Calculated properties

When Os (P6₃/mmc) is calculated with LDA, the average DOS within approximately ±0.2 eV of the Fermi level is 0.585 states/eV per atom and the mean Fermi speed is 8.117 10⁵ m/s.
We ran rev-vdW-DF2 on AlCo (R-3m) and found that its average DOS within approximately ±0.2 eV of the Fermi level is 0.890 states/eV per atom, its mean Fermi speed is 3.534 10⁵ m/s, its near-EF spin polarization is -23.48 %, its largest single-site spin moment (m_max) is 0.617 μB and its relative energy E_rel (reference: Cm structure) is 132.4 meV per atom.
When Al₂CoMn (P4/mmm) is calculated with r²SCAN (remark: doubtful), the average DOS within approximately ±0.2 eV of the Fermi level is 0.496 states/eV per atom, the mean Fermi speed is 3.139 10⁵ m/s, the near-EF spin polarization is -63.90 % and the largest single-site spin moment (m_max) is 2.507 μB.
We ran GGA-PBEsol on CdP₄STi₄ (I4/mmm) (at 8 GPa) and found that its average DOS within approximately ±0.2 eV of the Fermi level is 0.633 states/eV per atom.
We ran r²SCAN on a nanosheet of SeSnTe (cell parameters taken from WSeTe) (remark: doubtful) and found that its average DOS within approximately ±0.2 eV of the Fermi level is 0.576 states/eV per atom.
We ran GGA-PBEsol on Si₄TiW (F222) (+0.8% equibiaxial strain in (001)) and found that its average DOS within approximately ±0.2 eV of the Fermi level is 0.334 states/eV per atom, its strain energy is 1.593 meV per atom and its average in-plane normal stress (+ tensile, − compressive) is 2.546 GPa.
We ran GGA-PBEsol on NbSi₂Ti (Pmm2) and found that its average DOS within approximately ±0.2 eV of the Fermi level is 0.586 states/eV per atom and its mean Fermi speed is 4.519 10⁵ m/s.
We ran GGA-PBE on N₂TaZr (P-6m2) and found that its average DOS within approximately ±0.2 eV of the Fermi level is 0.375 states/eV per atom.
We ran GGA-PBE on CuS₂V (P-3m1) (remark: not the ground state) and found that its average DOS within approximately ±0.2 eV of the Fermi level is 0.966 states/eV per atom, its mean Fermi speed is 1.243 10⁵ m/s, its near-EF spin polarization is 93.83 % and its largest single-site spin moment (m_max) is 1.751 μB.
When AlBSb₂ (P-3m1) is calculated with r²SCAN+rVV10, the average DOS within approximately ±0.2 eV of the Fermi level is 0.366 states/eV per atom.
When La₃Sn (Pm-3m) is calculated with GGA-PBE, the average DOS within approximately ±0.2 eV of the Fermi level is 1.350 states/eV per atom, the mean Fermi speed is 3.304 10⁵ m/s, the Voigt–Reuss–Hill shear modulus is 23.80 GPa, the modulus of elasticity (Hill average) is 60.36 GPa, the C11 is 66.05 GPa and the C12 is 32.09 GPa.
We ran GGA-PBE on TiNbCN (P4/mmm) and found that its average DOS within approximately ±0.2 eV of the Fermi level is 0.374 states/eV per atom and its mean Fermi speed is 7.396 10⁵ m/s.
We ran optB88-vdW on Ge₄Pt (Ccce) and found that its average DOS within approximately ±0.2 eV of the Fermi level is 0.233 states/eV per atom.
When a nanosheet of S₆TiVZr is calculated with LDA, the average DOS within approximately ±0.2 eV of the Fermi level is 0.549 states/eV per atom, the near-EF spin polarization is 83.36 % and the largest single-site spin moment (m_max) is 0.839 μB.
When antiperovskite Cr₃GaN (Pm-3m) is calculated with GGA-PBEsol, the average DOS within approximately ±0.2 eV of the Fermi level is 0.997 states/eV per atom, the Voigt–Reuss–Hill shear modulus is 124.6 GPa, the modulus of elasticity (Hill average) is 322.7 GPa, the C11 is 518.8 GPa, the C12 is 133.2 GPa and the C44 is 92.38 GPa.
We ran r²SCAN on C₃Li₂Sn₂ (R3m) (+1.6% equibiaxial strain in (0001)) and found that its average DOS within approximately ±0.2 eV of the Fermi level is 0.334 states/eV per atom.
When Cs2LiInI6 (P4/mmm) is calculated with GGA-PBEsol (remark: doubtful), the average DOS within approximately ±0.2 eV of the Fermi level is 0.149 states/eV per atom.
When Al₆Ni₂Rh (C2/m) (at 15 GPa) is calculated with GGA-PBE (remark: doubtful), the average DOS within approximately ±0.2 eV of the Fermi level is 0.385 states/eV per atom.
We ran r²SCAN on Cr₂N₅Ti₃ (C2/m) and found that its average DOS within approximately ±0.2 eV of the Fermi level is 0.327 states/eV per atom, its near-EF spin polarization is -13.52 % and its largest single-site spin moment (m_max) is 2.508 μB.
We ran PBE+D3(BJ)+SOC on Ag₇In₃ (P3m1) and found that its average DOS within approximately ±0.2 eV of the Fermi level is 0.334 states/eV per atom.
When Mo (Im-3m) is measured, the plasma energy is 5.78 eV (from infrared Drude fit, optical). When Mo (Im-3m) is measured, the product of resistivity and mean free path is 6.2 10⁻¹⁶ Ω m² (film, 295 K, by Fuchs' model, Fuchs-Sondheimer fit of resistivity against thickness). When Mo is calculated with RPBE, the average DOS within approximately ±0.2 eV of the Fermi level is 0.635 states/eV per atom, the mean Fermi speed is 7.679 10⁵ m/s, the orientationally averaged unscreened plasma frequency is 8.364 eV and the direction-averaged ρλ is 6.219 10⁻¹⁶ Ω m².
We ran MS2 on Ge₂PdPt₃Si₂ (Pm) and found that its average DOS within approximately ±0.2 eV of the Fermi level is 0.246 states/eV per atom.
We ran PBE+D3(BJ) on 1T-PdTe₂ and found that its average DOS within approximately ±0.2 eV of the Fermi level is 0.482 states/eV per atom and its mean Fermi speed is 6.790 10⁵ m/s.
We ran LDA (VWN)+SOC on MoRuV₂ (Fm-3m) (at 3 GPa) and found that its average DOS within approximately ±0.2 eV of the Fermi level is 0.550 states/eV per atom.
When Ag₃Pd₃Sn₂ (Pmm2) ((100) biaxial strain, ε∥ = -2.4%, ε⊥ = 0) is calculated with r²SCAN, the average DOS within approximately ±0.2 eV of the Fermi level is 0.355 states/eV per atom, the strain energy is 17.76 meV per atom and the average in-plane normal stress (+ tensile, − compressive) is -7.534 GPa.
When TaWO4 (Cmmm) is calculated with GGA-PBE, the average DOS within approximately ±0.2 eV of the Fermi level is 0.494 states/eV per atom.
We ran GGA-PBEsol on YZn (Pm-3m) (cell parameters taken from MgY) and found that its average DOS within approximately ±0.2 eV of the Fermi level is 1.132 states/eV per atom, its mean Fermi speed is 3.292 10⁵ m/s, its orientationally averaged unscreened plasma frequency is 4.059 eV and its direction-averaged ρλ is 12.31 10⁻¹⁶ Ω m².
We ran GGA-PBE on IrPt₃Si₄ (Pm) ((010) biaxial strain, ε∥ = +2.4%, ε⊥ = 0) and found that its average DOS within approximately ±0.2 eV of the Fermi level is 0.267 states/eV per atom, its strain energy is 21.54 meV per atom and its average in-plane normal stress (+ tensile, − compressive) is 8.852 GPa.
We ran PBE+D3(BJ) on GaSSb₃Te₅ (R3m) and found that its average DOS within approximately ±0.2 eV of the Fermi level is 0.164 states/eV per atom.
When CuO (P42/mmc) is calculated with revPBE, the average DOS within approximately ±0.2 eV of the Fermi level is 0.559 states/eV per atom and the mean Fermi speed is 2.949 10⁵ m/s.
We ran GGA-PBE on SnBi (I-4m2) (+2.4% biaxial strain in the (100) plane) and found that its average DOS within approximately ±0.2 eV of the Fermi level is 0.569 states/eV per atom, its mean Fermi speed is 10.88 10⁵ m/s and its average in-plane normal stress (+ tensile, − compressive) is 0.804 GPa.
We ran GGA-PBEsol on AgIn₂Sr (P4/mmm) and found that its average DOS within approximately ±0.2 eV of the Fermi level is 0.360 states/eV per atom and its mean Fermi speed is 6.960 10⁵ m/s.